{"compound": "ClHSZr", "space_group": "R3m, No. 160", "system": "+2.4% strain along the [1-100] axis, no transverse cell relaxation", "method": "HSE06+D3(BJ)", "computed smallest direct gap [eV]": 3.045, "energy relative to the unstrained cell [meV/atom]": 5.338, "uniaxial stress, positive in tension [GPa]": 4.325}
{"compound": "ordered Si0.5Ge0.125Sn0.375", "space_group": "Cmm2, No. 35", "system": "+4.5% (001) biaxial strain", "method": "PET-MAD-S 1.6 (machine-learned potential)", "volume [Å³/atom]": 26.8}
{"compound": "BaZnO2 (barium zincate)", "space_group": "Cmcm, No. 63", "system": "-1.5% (001) biaxial strain", "method": "rigid-ion Morse (force field)", "energy relative to the unstrained cell [meV/atom]": 4.610, "mean in-plane stress, positive in tension [GPa]": -3.260}
{"compound": "α-Bi2O5Se", "system": "-1.6% (100) biaxial strain", "method": "PET-OMat-S+D3(BJ) (machine-learned potential)", "volume [Å³/atom]": 15.8, "experiment": "unstrained Bi2O5Se (Aem2): volume = 15.91 Å³/atom (293 K, diffraction)"}
{"compound": "Sn2Si2CGe3", "space_group": "Amm2", "system": "-4.5% uniaxial strain along [001]", "method": "r2SCAN meta-GGA", "longest distance from Ge to its first shell of neighbours [Å]": 2.574, "mean transverse strain [%]": 1.470}
{"compound": "ZnTa2O6 (zinc tantalate)", "space_group": "P42/mnm, No. 136", "method": "DFT (PBEsol)", "bulk modulus [GPa]": 200}
{"compound": "RaGa2H6", "space_group": "R3m", "method": "rVV10", "volume [Å³/atom]": 16.8}
{"compound": "Mg2N2Zn", "space_group": "I4/mmm, No. 139", "system": "at 8 GPa", "method": "HSE06 hybrid DFT", "computed smallest direct gap [eV]": 1.266}
{"compound": "CrNb6", "space_group": "C2/m, No. 12", "system": "-0.5% strain applied along the [100] axis", "method": "SevenNet-l3i5 (machine-learned potential)", "energy relative to the unstrained cell [meV/atom]": 0.096, "uniaxial stress, positive in tension [GPa]": -0.334}
{"compound": "CuAgCdSnSSe3", "space_group": "P1", "method": "OFR2", "volume [Å³/atom]": 24.8}
{"compound": "MgYPd2", "space_group": "Fm-3m", "method": "LAK", "density of states within about 0.2 eV of the Fermi level [states/eV per atom]": 0.520, "mean Fermi velocity [10⁵ m/s]": 7.095}
{"compound": "AgMoNi2", "space_group": "I-4m2, No. 119", "system": "constrained to the MoRuNi2 lattice", "method": "HSE06 hybrid DFT", "net magnetic moment [μB/atom]": 0.21}
{"compound": "Br4InNa", "space_group": "I-4, No. 82", "method": "HSE06 hybrid DFT", "computed band gap [eV]": 4.34}
{"compound": "2H-TaS2", "space_group": "P63/mmc", "system": "+3% uniaxial strain along [11-20], other dimensions held", "method": "BEEF-vdW", "remark": "without LO-TO splitting", "highest zone-center phonon frequency [cm-1]": 382, "experiment": "unstrained TaS2 (2H, P63/mmc): highest zone-centre phonon = 404 cm⁻¹ (single crystal, 300 K, Raman spectroscopy)"}
{"compound": "changchengite (BiIrS)", "method": "PET-MAD-S 1.6 (machine-learned potential)", "mean lattice thermal conductivity at 300 K [W/(m K)]": 23.14, "mean lattice thermal conductivity at 300 K with a single isotope of each element [W/(m K)]": 23.26}
{"compound": "GeInTe2", "space_group": "R-3m, No. 166", "system": "+1% strain applied along the [1-100] axis", "method": "DFT (PBEsol)", "lowest optical phonon at the zone centre (negative if imaginary) [cm⁻¹]": 61.72}
{"compound": "O4SbSc", "space_group": "I41/a, No. 88", "method": "AM05", "remark": "doubtful: it includes the strain energy of another functional's geometry", "formation energy [eV/atom]": -2.16}
{"compound": "CuGeInO4", "space_group": "I-4, No. 82", "method": "r2SCAN meta-GGA", "remark": "without LO-TO splitting", "highest zone-center phonon frequency [cm-1]": 738}
{"compound": "NiSe6Br2", "space_group": "P-1", "system": "on the lattice of PdSe6Br2", "method": "HSE06 hybrid DFT", "computed band gap [eV]": 1.80}
{"compound": "Ru2Ni3Ag", "space_group": "P4/mmm", "system": "on the lattice of Fe2Ni3Ag", "method": "PBEsol+DMFT", "computed band gap [eV]": 0.00}
{"compound": "SiTe (silicon monotelluride)", "space_group": "Cmc21, No. 36", "system": "-2% (010) biaxial strain", "method": "evGW@r²SCAN", "computed band gap [eV]": 1.17, "experiment": "unstrained SiTe (amorphous): optical gap = 1.24 eV (mobility edge to mobility edge transition, pump-probe reflectivity)"}
{"compound": "SnPb3O4", "space_group": "I4mm", "method": "r2SCAN meta-GGA", "lowest optical phonon at the zone centre (negative if imaginary) [cm⁻¹]": 66.55}
{"compound": "As3GaIn4Sb2", "space_group": "R3m, No. 160", "system": "+1% (11-20) biaxial strain", "method": "optB88-vdW", "energy relative to the unstrained cell [meV/atom]": 1.560, "mean in-plane stress, positive in tension [GPa]": 0.767}
{"compound": "Ba4O12PbZr3", "space_group": "Im-3m, No. 229", "system": "+0.8% strain applied along the [111] axis", "method": "r2SCAN meta-GGA", "computed smallest direct gap [eV]": 2.815}